CaCu5-type ThNi5: calculated and measured properties

### Lattice constant c
| source | value | notes |
|---|---|---|
| DFT-PBEsol | 3.935 Å | calculated |
| experiment | 3.985 Å | diffraction |
| experiment | 3.999 Å | diffraction |
| experiment | 3.99 Å | CaCu5 type, X-ray diffraction |
| experiment | 4.01 Å | CaCu5 type, X-ray diffraction |

### Formation energy
| source | value | notes |
|---|---|---|
| PET-OMat-S (machine-learned potential) | -0.407 eV/atom | calculated |
| DFT-PBE | -0.409 eV/atom | calculated |
| DFT-PBEsol | -0.408 eV/atom | calculated |
| DFT-r2SCAN | -0.363 eV/atom | calculated |
| experiment | -209 kJ/mol, or -0.361 eV per atom | formation enthalpy, give or take 0.02, by direct synthesis calorimetry |
| experiment | -208.8 kJ/mol, or -0.3607 eV/atom | formation enthalpy, high-temperature direct synthesis calorimetry |

### Lattice constant a
| source | value | notes |
|---|---|---|
| DFT-PBEsol | 4.87 Å | calculated |
| experiment | 4.92 Å | Zn5Ca type |
| experiment | 4.921 Å | CaCu5 type, X-ray diffraction |

### Volume
| source | value | notes |
|---|---|---|
| DFT-PBEsol | 13.47 Å³/atom | calculated |
| DFT-PBE | 14.11 Å³/atom | calculated |
| MACE-MPA-0 (machine-learned potential) | 14.08 Å³/atom | calculated |
| DFT-r2SCAN | 13.72 Å³/atom | calculated |
| PET-OMat-S (machine-learned potential) | 13.94 Å³/atom | calculated |
| experiment | 14.02 Å³/atom | diffraction |
| experiment | 13.96 Å³/atom | diffraction |

### Debye temperature
| source | value | notes |
|---|---|---|
| DFT-r2SCAN | 360 K | calculated |
| PET-OMat-S (machine-learned potential) | 354.5 K | calculated |
| experiment | 365.5 K | Haucke compound, polycrystal, calorimetric, low-temperature calorimetry |

### Band gap
| source | value | notes |
|---|---|---|
| optB86b-vdW | 0.00 eV | calculated |
| DFT-PBE | 0.00 eV | calculated |
| DFT (LDA) | 0.00 eV | calculated |
| DFT-r2SCAN | 0.00 eV | calculated |
| DFT-PBEsol | 0.00 eV | calculated |
| experiment | 0 eV | Haucke compound, a metal, no gap |